Calculated properties

When AgBaBr6 (R-3m, #166) is calculated with PBEsol, the mean atomic volume is 30 Å^3/atom.
We ran HSE06 on RhMoV6 (Cmmm, #65) and found that its mean atomic volume is 13 Å^3/atom.
We ran PET-OMAD-S (machine-learned potential) on Ge9C (R3m, #160) (+1.6% uniaxial strain along [0001]) and found that its mean atomic volume is 21 Å^3/atom.
We ran r²SCAN on Na3K3SbAs2H3 (R3, #146) and found that its mean atomic volume is 26 Å^3/atom.
When CuRb2KO2 (I4/mmm, #139) is calculated with r²SCAN, the mean atomic volume is 24 Å^3/atom.
We ran r2SCAN+SOC on InB4P3As2 (I-4m2, #119) and found that its mean atomic volume is 16 Å^3/atom.
We ran r²SCAN on Ti2Hf2CN3 (Imm2) and found that its mean atomic volume is 11 Å^3/atom.
When In4Sb3Se (I-42m, #121) is calculated with r²SCAN, the mean atomic volume is 35 Å^3/atom.
When Ga3AsSb2 (Cmc21, #36) is calculated with PET-OMat-S (machine-learned potential), the mean atomic volume is 28 Å^3/atom.
When ordered Ga0.4Al0.6N (R3m, #160) (-2.4% biaxial strain in the (0001) plane) is calculated with PET-OMAD-S (machine-learned potential), the mean atomic volume is 10 Å^3/atom.
When Ta2SrK2O7 (I4/mmm, #139) (at 3 GPa) is calculated with r²SCAN, the mean atomic volume is 14 Å^3/atom. When Ta2SrK2O7 (I4/mmm) at ambient pressure is measured, the volume is 14.42 Å³/atom (diffraction).
When Hf3MgAs4 (Pm-3m, #221) is calculated with SCAN, the mean atomic volume is 20 Å^3/atom.
We ran PBEsol on Zr4In (I4/m) and found that its mean atomic volume is 22 Å^3/atom.
When AgLi2LaP2 (P-3m1) is calculated with PBEsol+D3(BJ), the mean atomic volume is 17 Å^3/atom.
We ran r²SCAN on ZrScSi2Sb2 (P4mm, #99) and found that its mean atomic volume is 21 Å^3/atom.
We ran r2SCAN+SOC on Ca2PdPtH8 (C2/m) and found that its mean atomic volume is 11 Å^3/atom.